Compound & Space group & System & experiment & Theory & Remark & Result \\
\hline
CsAgPbF6 & P312 & - & - & SevenNet-l3i5 (machine-learned potential) & - & bulk modulus K 18 GPa \\
ordered GaAl$_{0.5}$In$_{0.5}$NAs & Pm & - & - & PET-OMAD-S (machine-learned potential) & - & enthalpy of formation -0.34 eV atom⁻¹ \\
CsN$_2$ & I4/mmm & - & - & WC & - & average DOS within approximately ±0.2 eV of the Fermi level 0.688 states/eV per atom; average electron speed at the Fermi level 3.673 10⁵ m/s; free-carrier plasma energy averaged over all directions 3.446 eV; Drude ħω_p (ab-plane component) 2.986 eV; c-axis Drude plasma frequency 4.220 eV; ρ × λ (directional average) 17.25 10⁻¹⁶ Ω m² \\
ordered Sn$_{0.25}$Ge$_{0.75}$S$_{0.5}$Se$_{0.5}$ & R3m & -0.5% biaxial strain in the (0001) plane & - & PBEsol & - & strain along the (0001) plane normal 0.569 % \\
Mo$_2$ScB$_6$ & P6/mmm & - & - & r2SCAN-L & - & volume per atom 9.0 Å³ per atom \\
RuSi & Pnma & on the lattice of NiSi & - & r²SCAN & - & mean NN distance 2.315 Å; average Ru-site bond length (10 nearest neighbors) 2.478 Å \\
GaAlWO6 & P-31c & on the lattice of InAlWO6 & - & r²SCAN & - & lowest zone-centre optic mode frequency (negative when imaginary) -100.7 cm-1; direction-averaged optical dielectric constant 4.920; n$_{avg}$ (long-wavelength limit, mean over directions) 2.218; signed birefringence (n$_ε$ − n$_ω$) -0.120 \\
Li3NbO4 & I-42m & - & - & PBEsol & - & Voigt–Reuss–Hill shear modulus 31.49 GPa; E$_{VRH}$ 80.92 GPa; elastic stiffness coefficient c$_{11}$ 85.35 GPa; elastic stiffness coefficient c$_{12}$ 51.55 GPa; elastic stiffness coefficient c$_{13}$ 51.59 GPa \\
CrTi$_2$N & R$\bar{3}$m & - & - & r²SCAN & - & enthalpy of formation -0.85 eV atom⁻¹ \\
ordered Cd$_{0.75}$Zn$_{0.25}$S$_{0.75}$Se$_{0.25}$ & R3m & - & - & Stillinger-Weber (force field) & - & lowest zone-centre optic mode frequency (negative when imaginary) 119.8 cm-1 \\
Pb$_2$VI$_6$ & C2/m & - & - & HSE06 & - & calculated E$_g$ 2.80 eV \\
MgGa2SnN4 & Pmm2 & - & - & PBEsol & - & m$_e$* 0.11 m_0 \\
RhMnTiSi & F$\bar{4}$3m & - & - & r²SCAN & - & crystal density 7.734 g cm⁻³; mean NN distance 2.536 Å; lattice constant a 5.856 Å; average Si-site bond length (8 nearest neighbors) 2.536 Å \\
Cu$_2$YGeSi & I4mm & - & - & PET-OMat-S (machine-learned potential) & - & Voigt–Reuss–Hill shear modulus 60.73 GPa; E$_{VRH}$ 153.4 GPa; elastic stiffness coefficient c$_{11}$ 184.4 GPa; elastic stiffness coefficient c$_{12}$ 53.65 GPa; elastic stiffness coefficient c$_{13}$ 79.65 GPa; elastic stiffness coefficient c$_{33}$ 178.6 GPa \\
Cu$_4$SrSb$_2$ & R$\bar{3}$m & - & - & TM & doubtful: the cell isn't fully relaxed & average DOS within approximately ±0.2 eV of the Fermi level 0.301 states/eV per atom \\
WSe$_2$ & P4$_2$/mnm & - & WSe2 (P63/mmc): volume 20.15 Å³/atom (diffraction) & HSE06 & - & volume per atom 20.9 Å³ per atom \\
KHS & P2$_1$/m & -1.2% biaxial strain in the (001) plane & - & PBEsol & - & lowest zone-centre optic mode frequency (negative when imaginary) 47.97 cm-1; direction-averaged optical dielectric constant 3.006; n$_{avg}$ (long-wavelength limit, mean over directions) 1.734 \\
HfSe$_3$ & P2$_1$/m & -1.5% biaxial strain in the (001) plane, other dimensions held & - & r2SCAN+D3(BJ) & - & mean NN distance 2.528 Å; minimum first-shell distance around Hf 2.699 Å; maximum first-shell bond length around hafnium 2.838 Å \\
SrMgCu2Ga2 & P-3m1 & on the lattice of SrMgAu2Ga2 & - & PBEsol & - & average DOS within approximately ±0.2 eV of the Fermi level 0.394 states/eV per atom; free-carrier plasma energy averaged over all directions 4.921 eV; Drude ħω_p (ab-plane component) 5.812 eV; c-axis Drude plasma frequency 2.256 eV; ρ × λ (directional average) 14.95 10⁻¹⁶ Ω m²; ρλ perpendicular to the c-axis 11.21 10⁻¹⁶ Ω m² \\
stannite-type SnZnCu$_2$Se$_4$ & - & - & SnZnCu2Se4 (tetragonal (kesterite or stannite), I-4): band gap 0.95 eV (300 K, spectroscopic ellipsometry) & HSE06 & - & calculated smallest valence-to-conduction band gap at the same k-point 0.710 eV \\
ordered Ga$_{0.2}$Al$_{0.8}$P$_{0.4}$As$_{0.6}$ & Imm2 & - & - & r²SCAN & - & hole conductivity effective mass (directional harmonic mean) 0.306 m_0 \\
B$_5$N$_2$P$_2$Sb & R3m & - & - & r²SCAN & - & crystal density 4.174 g cm⁻³; mean NN distance 1.777 Å; lattice constant a 3.084 Å; c 38.51 Å; average distance from the B site to its first coordination shell 1.831 Å \\
Ga$_2$CuAgS$_2$Te$_2$ & C2 & - & - & optPBE-vdW & - & enthalpy of formation -0.40 eV atom⁻¹ \\
CaCsP & P4/nmm & - & - & r²SCAN & - & m$_e$* 0.56 m_0 \\
ordered Cu$_2$Sn$_{0.5}$Ge$_{0.5}$S$_3$ & Cm & - & - & optPBE-vdW & - & enthalpy of formation -0.43 eV atom⁻¹ \\
CsN$_3$ & R$\bar{3}$m & - & - & HSE06 & - & calculated E$_g$ 4.90 eV \\
HgBe$_3$S$_2$Se$_2$ & Fmm2 & - & - & B3PW91 & - & mixing enthalpy with respect to P$\bar{4}$m2 Be$_2$SSe and P$\bar{4}$m2 Hg$_2$SSe 65.10 meV per atom \\
ordered Mg$_{0.25}$Cd$_{0.75}$Te & P$\bar{4}$3m & - & - & PET-MAD-S 1.6 (machine-learned potential) & - & average lattice thermal conductivity at 300 K 4.737 W/m-K; orientation-averaged phonon thermal conductivity at 300 K for isotopically pure material 4.809 W/m-K \\
MoO$_3$ & P4/ncc & - & - & PBEsol & - & highest Γ-point phonon frequency of the simulation cell 1014 cm-1 \\
In$_6$As$_2$PSb$_3$ & C2/m & - & - & PBEsol & - & crystal density 6.953 g cm⁻³; mean NN distance 2.823 Å; lattice constant a 6.962 Å; b 12.05 Å; c 7.405 Å; ∠(a, c) of the conventional cell 108.2 degrees \\
HfGa$_2$MgO$_6$ & R3 & -1.2% uniaxial strain along [11-20] & - & MACE-MPA-0 (machine-learned potential) & - & volume per atom 10.8 Å³ per atom \\
Bi3SbGe2O10 & P1 & - & - & r²SCAN & - & direction-averaged optical dielectric constant 4.731; n$_{avg}$ (long-wavelength limit, mean over directions) 2.175 \\